First-principles data

zinc-blende BP (F-43m) was studied in WC, where its volume per atom equals 11.8 Å³ per atom. Experiment gives it a volume of 11.68 Å³/atom (diffraction).